Simulation summary

Calculations on orthorhombic La2PtSi6 [No. 38] with PBEsol yield an a of 4.091 angstrom, a unit-cell parameter b of 3.985 angstrom, a cell parameter along the c axis of 22.06 angstrom, a calculated density of 5.922 g/cc, an average nearest-neighbor distance of 2.530 angstrom and a shortest bond length from La to its first coordination sphere of 3.074 angstrom.

With PBE, we obtain for tetragonal Ba2RuNbO6 [No. 123] (+3% biaxial strain in the (001) plane) an a of 4.225 angstrom, a cell parameter along the c axis of 7.981 angstrom, a calculated density of 6.581 g/cc, an average nearest-neighbor distance of 2.197 angstrom, a shortest bond length from O to its first coordination sphere of 1.942 angstrom and a maximum distance from O to its first-shell neighbors of 2.112 angstrom.

With PBEsol, we obtain for rhombohedral PdGeO2 [No. 166] (-2.4% biaxial strain in the (0001) plane) an a of 2.907 angstrom, a cell parameter along the c axis of 19.29 angstrom, a calculated density of 7.447 g/cc, an average nearest-neighbor distance of 2.024 angstrom, a shortest bond length from Ge to its first coordination sphere of 1.973 angstrom and a maximum distance from Ge to its first-shell neighbors of 1.973 angstrom.

With PBE, we obtain for monoclinic Y2Sc3AlN6 [No. 12] an a of 5.673 angstrom, a unit-cell parameter b of 9.706 angstrom, a cell parameter along the c axis of 5.647 angstrom, a calculated density of 4.830 g/cc, an average nearest-neighbor distance of 2.220 angstrom and a β angle of the conventional unit cell of 110.4 °.

With PBEsol, we obtain for Cs2NaCoF6 [Fm-3m] (-1% uniaxial strain along [111]) an a of 8.639 angstrom, a calculated density of 4.757 g/cc, an average nearest-neighbor distance of 2.208 angstrom, a shortest bond length from Co to its first coordination sphere of 1.945 angstrom, a maximum distance from Co to its first-shell neighbors of 1.945 angstrom and a mean transverse strain ε_trans of 0.269 %.

With PBEsol, we obtain for tetragonal La3Ti2N3O4 [No. 119] (at 8 GPa) an a of 3.854 angstrom, a cell parameter along the c axis of 20.25 angstrom, a calculated density of 6.827 g/cc and an average nearest-neighbor distance of 2.104 angstrom.

Calculations on orthorhombic InGaAlSb3 [No. 44] with PBEsol yield an a of 4.424 angstrom, a unit-cell parameter b of 4.431 angstrom, a cell parameter along the c axis of 18.83 angstrom, a calculated density of 5.189 g/cc and an average nearest-neighbor distance of 2.692 angstrom.

Calculations on tetragonal LiAgF2 [No. 123] with PBE yield an a of 3.402 angstrom, a cell parameter along the c axis of 4.755 angstrom, a calculated density of 4.610 g/cc and an average nearest-neighbor distance of 2.377 angstrom.

Calculations on monoclinic Si3CO8 [No. 5] (-1.5% biaxial strain in the (001) plane) with PBEsol yield an a of 6.470 angstrom, a unit-cell parameter b of 6.462 angstrom, a cell parameter along the c axis of 6.538 angstrom, a calculated density of 2.725 g/cc, an average nearest-neighbor distance of 1.521 angstrom and a shortest bond length from O to its first coordination sphere of 1.384 angstrom.

Calculations on orthorhombic GeSi2O6 [No. 21] (+3% uniaxial strain along [001]) with LDA yield an a of 5.054 angstrom, a unit-cell parameter b of 8.846 angstrom, a cell parameter along the c axis of 5.816 angstrom, a calculated density of 2.871 g/cc, an average nearest-neighbor distance of 1.624 angstrom and a shortest bond length from O to its first coordination sphere of 1.608 angstrom.

With PBE, we obtain for Pt2IrNiSi4 [Pm] (+3% uniaxial strain along [001]) an a of 5.437 angstrom, a unit-cell parameter b of 3.465 angstrom, a cell parameter along the c axis of 6.180 angstrom, a calculated density of 10.75 g/cc, an average nearest-neighbor distance of 2.405 angstrom and a shortest bond length from Ni to its first coordination sphere of 2.383 angstrom.

With PBE, we obtain for orthorhombic ordered Mo5Ge1.5Si1.5 [No. 42] (-2.4% uniaxial strain along [100]) an a of 4.823 angstrom, a unit-cell parameter b of 13.94 angstrom, a cell parameter along the c axis of 13.90 angstrom, a calculated density of 8.964 g/cc, an average nearest-neighbor distance of 2.530 angstrom and a shortest bond length from Ge to its first coordination sphere of 2.573 angstrom.

With PBEsol, we obtain for orthorhombic Cr2WMoN4 [No. 25] (-0.75% biaxial strain in the (001) plane) an a of 2.776 angstrom, a unit-cell parameter b of 5.381 angstrom, a cell parameter along the c axis of 4.798 angstrom, a calculated density of 10.19 g/cc, an average nearest-neighbor distance of 2.069 angstrom and a shortest bond length from N to its first coordination sphere of 2.056 angstrom.

With PBE, we obtain for tetragonal Ta5Ge3 [No. 140] (+1.5% biaxial strain in the (001) plane) an a of 6.766 angstrom, a cell parameter along the c axis of 11.95 angstrom, a calculated density of 13.63 g/cc, an average nearest-neighbor distance of 2.670 angstrom, a shortest bond length from Ge to its first coordination sphere of 2.625 angstrom and a maximum distance from Ge to its first-shell neighbors of 2.989 angstrom. Experiment gives unstrained Ta5Ge3 (α, I4/mcm) a = 6.599, c = 12.01 Å.

With rev-vdW-DF2, we obtain for tetragonal ordered Sn0.5Ge0.5O [No. 129] (+0.8% biaxial strain in the (001) plane) an a of 3.759 angstrom, a cell parameter along the c axis of 9.181 angstrom, a calculated density of 5.717 g/cc, an average nearest-neighbor distance of 2.172 angstrom, a shortest bond length from O to its first coordination sphere of 2.119 angstrom and a maximum distance from O to its first-shell neighbors of 2.226 angstrom.

With PBE, we obtain for orthorhombic LiC [No. 71] (-2% biaxial strain in the (001) plane) an a of 3.556 angstrom, a unit-cell parameter b of 4.734 angstrom, a cell parameter along the c axis of 5.407 angstrom, a calculated density of 1.383 g/cc, an average nearest-neighbor distance of 1.710 angstrom and a shortest bond length from C to its first coordination sphere of 1.255 angstrom. Measurements on LiC (Immm) find a = 3.656, b = 4.834, c = 5.442 Å (single crystal, powder X-ray diffraction, on the paper's own axes). Measurements on unstrained LiC (orthorhombic, Immm) find a density of 1.31 g/cm³ (X-ray).

With PBEsol, we obtain for monoclinic ordered PtGe0.125Si0.875 [No. 6] (+3% biaxial strain in the (100) plane) an a of 5.454 angstrom, a unit-cell parameter b of 7.456 angstrom, a cell parameter along the c axis of 6.112 angstrom, a calculated density of 12.22 g/cc, an average nearest-neighbor distance of 2.426 angstrom and a shortest bond length from Pt to its first coordination sphere of 2.406 angstrom.

With PBE, we obtain for monoclinic Ag5CuSn2 [No. 6] (+1% biaxial strain in the (001) plane) an a of 5.185 angstrom, a unit-cell parameter b of 4.843 angstrom, a cell parameter along the c axis of 5.942 angstrom, a calculated density of 9.351 g/cc, an average nearest-neighbor distance of 2.907 angstrom and a shortest bond length from Ag to its first coordination sphere of 2.874 angstrom.

Calculations on orthorhombic GdZrBi4 [No. 58] with PBE+U yield an a of 11.04 angstrom, a unit-cell parameter b of 15.58 angstrom and a cell parameter along the c axis of 4.166 angstrom.

Calculations on hexagonal SnMoSe4 [No. 187] (at 6 GPa) with rev-vdW-DF2 yield an a of 3.459 angstrom, a cell parameter along the c axis of 11.94 angstrom, a calculated density of 7.121 g/cc, an average nearest-neighbor distance of 2.624 angstrom and a ⟨d⟩ from the Sn site to its 6 NNs of 2.687 angstrom.

Calculations on hexagonal NbCrGe [No. 189] (+1.5% uniaxial strain along [0001]) with PBEsol yield an a of 6.656 angstrom, a cell parameter along the c axis of 3.373 angstrom, a calculated density of 8.372 g/cc, an average nearest-neighbor distance of 2.501 angstrom, a shortest bond length from Cr to its first coordination sphere of 2.394 angstrom and a maximum distance from Cr to its first-shell neighbors of 2.942 angstrom.

With r2SCAN, we obtain for AgCuAl [P3m1] (at 9 GPa) an a of 2.753 angstrom, a cell parameter along the c axis of 6.315 angstrom, a calculated density of 7.949 g/cc and an average nearest-neighbor distance of 2.558 angstrom.

Calculations on monoclinic SnZnS2 [No. 6] with rVV10 yield an a of 4.439 angstrom, a unit-cell parameter b of 3.936 angstrom, a cell parameter along the c axis of 6.123 angstrom, a calculated density of 3.967 g/cc, an average nearest-neighbor distance of 2.395 angstrom and a β angle of the conventional unit cell of 103.8 °.

Calculations on tetragonal Pb3VO4F [No. 140] with PBE+U yield an a of 6.932 angstrom and a cell parameter along the c axis of 11.96 angstrom.

Calculations on theta-Al2O3 [C2/m] (at 2.5 GPa) with PBEsol yield an a of 11.79 angstrom, a unit-cell parameter b of 2.919 angstrom, a cell parameter along the c axis of 5.638 angstrom, a calculated density of 3.600 g/cc, an average nearest-neighbor distance of 1.793 angstrom and a shortest bond length from O to its first coordination sphere of 1.764 angstrom. In experiments on Al2O3 (C2/m), a = 11.854, b = 2.904, c = 5.622 Å (neutron powder diffraction, on the paper's own axes). In experiments on Al2O3 (θ, C2/m) at ambient pressure, the density is 3.56 g/cm³ (293 K).

With PBEsol, we obtain for Cd2Zn2S3Se [P3m1] an a of 3.976 angstrom, a cell parameter along the c axis of 13.26 angstrom, a calculated density of 4.855 g/cc and an average nearest-neighbor distance of 2.406 angstrom.

With PBE+D3(BJ), we obtain for monoclinic BiSb3SeTe5 [No. 8] (+2.4% biaxial strain in the (100) plane) an a of 19.42 angstrom, a unit-cell parameter b of 4.358 angstrom, a cell parameter along the c axis of 7.561 angstrom, a calculated density of 6.757 g/cc, an average nearest-neighbor distance of 2.993 angstrom and a shortest bond length from Sb to its first coordination sphere of 2.829 angstrom.

Calculations on tetragonal Co15Au4Sb [No. 123] with PBE yield an a of 3.706 angstrom and a cell parameter along the c axis of 18.57 angstrom.

With PBEsol, we obtain for orthorhombic SrTiO3 [No. 38] (-0.8% uniaxial strain along [100]) an a of 3.861 angstrom, a unit-cell parameter b of 5.526 angstrom, a cell parameter along the c axis of 5.533 angstrom, a calculated density of 5.161 g/cc, an average nearest-neighbor distance of 2.061 angstrom and a mean transverse strain ε_trans of 0.255 %. Experiment gives unstrained SrTiO3 (isometric, Pm-3m) a density of 5.13 g/cm³ (single crystal).

Calculations on orthorhombic BeMn2GeO4 [No. 20] with PBE+U yield an a of 6.805 angstrom, a unit-cell parameter b of 9.275 angstrom and a cell parameter along the c axis of 6.641 angstrom.

Calculations on orthorhombic In2GaS3 [No. 71] (-0.75% biaxial strain in the (001) plane) with PBE yield an a of 3.863 angstrom, a unit-cell parameter b of 5.677 angstrom, a cell parameter along the c axis of 11.88 angstrom, a calculated density of 5.043 g/cc, an average nearest-neighbor distance of 2.739 angstrom and a shortest bond length from S to its first coordination sphere of 2.712 angstrom.

With PBE, we obtain for orthorhombic KLaTi2O6 [No. 38] (at 8 GPa) an a of 7.796 angstrom, a unit-cell parameter b of 5.483 angstrom, a cell parameter along the c axis of 5.483 angstrom, a calculated density of 5.240 g/cc, an average nearest-neighbor distance of 2.087 angstrom and a shortest bond length from O to its first coordination sphere of 1.893 angstrom.